Computed values

Q: What does PBEsol give for CuNiGaAl (P4mm) (on the lattice of PdNiGaAl)?
A: The resistivity from phonons at 300 K (in the basal plane) is 11.37 μΩ cm, the resistivity from phonons at 300 K (along c) is 14.17 μΩ cm, the electron-phonon coupling constant λ is 0.417 and the electrons' mean free path at 300 K is 9.983 nm.

Task: estimate the r²SCAN result for the tantalum zirconium vanadium nitride Ta₂ZrV₂N₅ (P3m1) (on the lattice of Ta2NbV2N5).
Answer: resistivity from phonons at 300 K (in the basal plane) 21.17 μΩ cm, resistivity from phonons at 300 K (along c) 162.5 μΩ cm, electron-phonon coupling constant λ 0.302 and electrons' mean free path at 300 K 15.35 nm

Q: What does PBEsol give for Ba₃Zn₂ intermetallic (P3̄m1) (remark: doubtful)?
A: The resistivity from phonons at 300 K (in the basal plane) is 125.9 μΩ cm, the resistivity from phonons at 300 K (along c) is 177.6 μΩ cm, the electron-phonon coupling constant λ is 1.350 and the electrons' mean free path at 300 K is 1.357 nm.

Task: estimate the r²SCAN result for the magnesium zinc aluminum germanide Mg₃ZnAl₃Ge₂ (P6̄2m).
Answer: resistivity from phonons at 300 K (in the basal plane) 24.81 μΩ cm, resistivity from phonons at 300 K (along c) 21.70 μΩ cm, electron-phonon coupling constant λ 0.392 and electrons' mean free path at 300 K 9.487 nm

Task: estimate the r²SCAN result for TiW₆ intermetallic (R3̄m).
Answer: resistivity from phonons at 300 K (in the basal plane) 5.223 μΩ cm, resistivity from phonons at 300 K (along c) 6.708 μΩ cm, electron-phonon coupling constant λ 0.170 and electrons' mean free path at 300 K 21.80 nm

Q: What does r²SCAN give for HfNbMo3 (R3m)?
A: The resistivity from phonons at 300 K (in the basal plane) is 11.15 μΩ cm, the resistivity from phonons at 300 K (along c) is 12.35 μΩ cm, the electron-phonon coupling constant λ is 0.343 and the electrons' mean free path at 300 K is 9.183 nm.

Task: estimate the r²SCAN result for the yttrium silver silicide YAgSi (P6₃mc) (remark: doubtful).
Answer: resistivity from phonons at 300 K (in the basal plane) 37.72 μΩ cm, resistivity from phonons at 300 K (along c) 132.2 μΩ cm, electron-phonon coupling constant λ 0.119 and electrons' mean free path at 300 K 24.41 nm

Task: estimate the r²SCAN result for CCuNb₂S₂ (P3m1).
Answer: resistivity from phonons at 300 K (in the basal plane) 47.51 μΩ cm, resistivity from phonons at 300 K (along c) 290.9 μΩ cm, electron-phonon coupling constant λ 0.631 and electrons' mean free path at 300 K 3.181 nm

Q: What does r²SCAN give for Ta₂Co intermetallic (I4/mcm)?
A: The resistivity from phonons at 300 K (in the basal plane) is 47.55 μΩ cm, the resistivity from phonons at 300 K (along c) is 50.38 μΩ cm, the electron-phonon coupling constant λ is 0.534 and the electrons' mean free path at 300 K is 2.784 nm.

Q: What does PBEsol give for AlB2-type vanadium diboride (P6/mmm)?
A: The resistivity from phonons at 300 K (in the basal plane) is 8.194 μΩ cm, the resistivity from phonons at 300 K (along c) is 6.149 μΩ cm, the electron-phonon coupling constant λ is 0.298 and the electrons' mean free path at 300 K is 10.12 nm.
As measured, VB2 (P6/mmm) has a resistivity of 16 μΩ cm (AlB2 type, 293 K) and a resistivity of 13 μΩ cm (295 K, handbook value).

Task: estimate the PBEsol result for YSc2Ni3 (P4/mmm) (on the lattice of YSc2Pd3).
Answer: resistivity from phonons at 300 K (in the basal plane) 19.53 μΩ cm, resistivity from phonons at 300 K (along c) 25.10 μΩ cm, electron-phonon coupling constant λ 0.456 and electrons' mean free path at 300 K 4.526 nm

Task: estimate the PBEsol result for LuPd₂Ga₂ intermetallic (I4/mmm) (on the lattice of LuPd2Si2).
Answer: resistivity from phonons at 300 K (in the basal plane) 27.00 μΩ cm, resistivity from phonons at 300 K (along c) 19.83 μΩ cm, electron-phonon coupling constant λ 0.517 and electrons' mean free path at 300 K 5.527 nm